DFT-r2SCAN predicts that YSb₂O₄Cl (#123) has an elastic constant C13 of 34.35 GPa, an elastic constant C33 of 99.29 GPa, an elastic constant C44 of 26.05 GPa, a polycrystalline Poisson's ratio ν (Hill average) of 0.270, a vL (polycrystal) of 5.051 km/s and a polycrystalline shear wave velocity of 2.835 km/s.
SOGGA predicts that TiV₃S₂Se₄Te₂ (#156) has an electronic DOS in a window of about ±0.4 eV centered on the Fermi energy of 0.666 states/eV per atom, a near-EF spin polarization of -14.99 % and a maximum atom-resolved spin moment of 0.865 μ_B.
DFT-PBEsol predicts that TlCu₃Se₂ (#12) (ε_biax = +1.5% in the (001) plane) has a volume of 19.0 Å3/atom.
mBEEF predicts that WMo4Si3 (I4/mcm) (+2.25% shear strain between [100] and [001]) has a reflectivity at 589 nm of 51.35 %, a refractive index n (λ = 589 nm) of 3.672, an extinction coefficient k at 589 nm of 2.892, a refractive index n (λ = 193 nm) of 2.263 and an extinction coefficient k at 193 nm of 2.173.
DFT-r2SCAN gives TiCoPtAl (#216) a reflectivity at 589 nm of 50.16 %, a refractive index n (λ = 589 nm) of 4.965, an extinction coefficient k at 589 nm of 2.065, a refractive index n (λ = 193 nm) of 2.100 and an extinction coefficient k at 193 nm of 2.564.
GFN1-xTB (tight binding) gives Ga₄AlBAs₆ (#156) a bulk modulus B0 of 68 GPa.
SevenNet-0 (machine-learned potential) predicts that Fe₂CoNiGe₈ (#71) (ε_biax = -0.8% in the (010) plane) has an elastic strain energy of 1.337 meV atom⁻¹ and a mean biaxial stress (tension positive) of -1.584 GPa.
DFT-PBEsol predicts that AlMn (#123) (remark: not the ground state) has a volume of 12.4 Å3/atom.
DFT-PBEsol predicts that LuZrSbO₆ (#149) has a bulk modulus B0 of 156 GPa.
MS-PBEl gives Au₂CuSn₄ (#166) (with the lattice vectors of Au₂AgSn₄) a calculated bandgap energy of 0.00 eV.
DFT-PBEsol predicts that Rh₁₀SnGe₅ (#6) (ε_biax = +3% in the (001) plane) has a calculated bandgap energy of 0.00 eV.
DFT (LDA) predicts that In₂GaAl₂Sb₅ (#119) (remark: doubtful: it includes the strain energy of another functional's geometry) has a ΔEf of -0.09 eV per atom.
EV93 gives TaW₃ (#71) ((100) in-plane biaxial strain of +3%, no out-of-plane cell relaxation) an electronic DOS in a window of about ±0.2 eV centered on the Fermi energy of 0.405 states/eV per atom and an average Fermi velocity of 6.644 10⁵ m/s.
DFT-HSE06 predicts that PbMg₂Cl₆ (#162) (+1.12% shear deformation between [11̄00] and [112̄0]) has a calculated bandgap energy of 5.23 eV.
DFT-r2SCAN gives L12 TaRh₃ an a-axis length of 3.869 Å, a density ρ of 14.04 g/cm^3 and an average nearest-neighbour interatomic distance of 2.736 Å. Experimentally, it has a = 3.86 Å.
DFT-HSE06 predicts that Ag₈CuSn₃ (#156) has a calculated bandgap energy of 0.00 eV.
DFT-r2SCAN predicts that thoreaulite (Ta₂SnO₆) ((010) in-plane biaxial strain of -4.5%, no out-of-plane cell relaxation) (remark: doubtful) has an effective mass of electrons of 1.65 m_e.
r2SCANh predicts that In₃Ga₂N₅ (#119) has a calculated bandgap energy of 1.02 eV.
PET-OMat-S (machine-learned potential) gives YSc₂Ge₄ (#71) a volume of 20.3 Å3/atom.
DFT-r2SCAN gives SrCaHf₂O₆ (#31) (remark: doubtful) a ΔEf of -3.74 eV per atom.
DFT-r2SCAN gives HfZr₃P₄ (#164) an a-axis length of 3.696 Å, a lattice constant c of 25.01 Å, a density ρ of 6.465 g/cm^3 and an average nearest-neighbour interatomic distance of 2.610 Å.
DFT-PBEsol gives AgCo₄Ni₃ (#156) a lowest zone-center optical phonon frequency (negative if imaginary) of 48.75 cm-1.
DFT-PBEsol predicts that CuGaOS (#14) has a ΔEf of -0.98 eV per atom.
EAM (force field) predicts that Ta₄Au (#69) (ε_biax = +0.8% in the (001) plane) (remark: doubtful: it relaxed to a cell whose proportions differ from the given one's by over 8%) has a volume of 18.3 Å3/atom.
DFT-r2SCAN gives TiMnO4 (P21/c) a harmonic average of the effective mass of holes over crystal directions of 2.005 m_e and a maximum atom-resolved spin moment of 2.744 μ_B.
DFT-r2SCAN predicts that YMoN₂ (#166) has a density ρ of 7.467 g/cm^3, an average nearest-neighbour interatomic distance of 2.246 Å, an a-axis length of 3.223 Å, a lattice constant c of 15.78 Å and an average of the 6 shortest interatomic distances from the Y site of 2.351 Å.
DFT-HSE06 predicts that CaCu₂SiSe₃Te (#8) (Cm-ordered, unlike-pair fraction 54%) has a calculated bandgap energy of 2.23 eV.
GFN1-xTB (tight binding) gives Pb₃SnSe₄ (#12) a volume of 25.0 Å3/atom.
revTPSS predicts that Fe12Co3Ni (Pm-3m) has a net spin moment of 2.31 Bohr magnetons per atom.
DFT-r2SCAN predicts that SrAg₂GeSi (#107) has a volume of 20.8 Å3/atom.
DFT-r2SCAN gives Ba₃Ni₂O₅ (#65) an electronic DOS in a window of about ±0.2 eV centered on the Fermi energy of 0.338 states/eV per atom, a near-EF spin polarization of -56.58 % and a maximum atom-resolved spin moment of 0.458 μ_B.
SOGGA11 gives cubic zirconium oxide (#225) a ΔEf of -2.98 eV per atom. Measurements on ZrO2 (phase not stated) find a formation enthalpy of -266 kcal/mol.